Computed values

HSE12 predicts that FeAsO4 (I41/a, No. 88) (at 6 GPa) has a largest single-site spin moment (m_max) of 4.280 Bohr magnetons. In the lab, FeAsO4 (P21/c) at ambient pressure shows an ordered moment of 4.01 μB (for Fe, 4.2 K, time-of-flight neutron powder diffraction). HSE12s predicts that MnSnPAs (I212121, No. 24) (remark: not the ground state; doubtful: the result may owe much to the strain of another method's geometry) has a largest single-site spin moment (m_max) of 4.184 Bohr magnetons. GGA-PBEsol predicts that CsNiO2 (Cmcm) (spins ferromagnetic) has a largest single-site spin moment (m_max) of 0.603 Bohr magnetons. M06-SX gives PtNi3O6 (R3, No. 146) (remark: not the ground state) a largest single-site spin moment (m_max) of 1.722 Bohr magnetons. GGA-PBEsol gives PuGe2 (C2/c, No. 15) (+1.5% uniaxial strain along [001]) a largest single-site spin moment (m_max) of 4.944 Bohr magnetons. r²SCAN predicts that ilmenite-type NiTiO3 (+2% uniaxial strain along [0001]) has a largest single-site spin moment (m_max) of 1.648 Bohr magnetons, a strain energy per atom of 2.629 meV atom⁻¹ and a σ (uniaxial, tension positive) of 4.523 GPa. Experimentally, unstrained NiTiO3 (trigonal, R-3) has an ordered moment of 2.2 μB (for Ni, 4.2 K). optB86b-vdW+U predicts that CuV2O6 (P-1) (-2.4% biaxial strain in the (001) plane) has a largest single-site spin moment (m_max) of 0.702 Bohr magnetons. In the lab, unstrained CuV2O6 (triclinic, P-1) shows an ordered moment of 0.7 μB (for Cu, 0 K, powder neutron diffraction with NMR extrapolation). r2SCAN+D3(BJ) gives ReF6 (P-31m) a largest single-site spin moment (m_max) of 0.843 Bohr magnetons. HSE06 gives InCuFe2S4 (I-42m, No. 121) a largest single-site spin moment (m_max) of 3.349 Bohr magnetons. B1WC predicts that MgMnW2O8 (P2, No. 3) (spins parallel) has a largest single-site spin moment (m_max) of 4.451 Bohr magnetons. PBEsol+SOC gives MgVO3 (R-3, No. 148) (spins alternating (10-10) planes) a largest single-site spin moment (m_max) of 0.797 Bohr magnetons and a largest magnitude of the atomic orbital moment μL of 0.023 Bohr magnetons. HSE03 gives USbTe (P4/nmm, No. 129) a largest single-site spin moment (m_max) of 2.671 Bohr magnetons. In experiments on it, the ordered moment is 1.93 μB (tetragonal P4/nmm, single crystal, for U, magnetization). r²SCAN predicts that AmO2 (I41/amd) has a largest single-site spin moment (m_max) of 5.370 Bohr magnetons. WC predicts that CuTa2O6 (P-421m, No. 113) has a largest single-site spin moment (m_max) of 0.607 Bohr magnetons. GGA-PBEsol predicts that CsKMnCl4Br2 (I-4m2) has a largest single-site spin moment (m_max) of 2.835 Bohr magnetons. GGA-PBEsol predicts that Cr2Ti3O8 (C2/m, No. 12) has a largest single-site spin moment (m_max) of 2.569 Bohr magnetons.